First-principles data

## H-phase CSTi2
BEEF-vdW results
formation enthalpy: -1.2 eV per atom

## zircon-type O4PY
optB86b-vdW results
remark: without LO-TO splitting
highest optical phonon frequency at Γ: 1024 cm-1
observed: highest zone-centre phonon = 1058 cm⁻¹ (Raman)